Computed values

hybrid DFT (HSE06) predicts that In3GaAs4 (space group P-43m) (on the lattice of In3GaP4) has a calculated band gap of 1.3 eV. Experimentally, unstrained In3GaAs4 (alloy, F-43m) has a band gap of 0.57 eV (13 K, photoluminescence).
HSEsol gives Al1 Bi2 O6 Sc1 (space group #187) a calculated band gap of 2.2 eV.
PBE0@PBE gives Mo1 Se1 Te1 (space group #160) a calculated band gap of 1.6 eV.
rSCAN gives ordered Sn0.5Si0.5O2 (space group #4) a calculated band gap of 3.8 eV.
HSEsol gives a freestanding sheet of ordered W0.25Mo0.75O3 (uniaxial ΔL/L0 = +1% along the in-plane direction orthogonal to a shortest lattice vector) a calculated band gap of 1.1 eV.
DFT (PBE) predicts that Ba2 Bi1 O6 Ta1 (space group #25) has a calculated band gap of 1.8 eV. In experiments on Ba2 Bi1 O6 Ta1 (R-3), the band gap is 3.2 eV (film, 40 nm, optical absorption).
vdW-DF-cx predicts that Al1 Fe1 La2 O6 (space group #123) (at a pressure of 5 GPa) has a calculated band gap of 0.0 eV.
hybrid DFT (HSE06) predicts that Bi1 Nb1 O8 Si2 (space group #119) ([001] axis strained uniaxially by +1.5%) has a calculated band gap of 2.0 eV.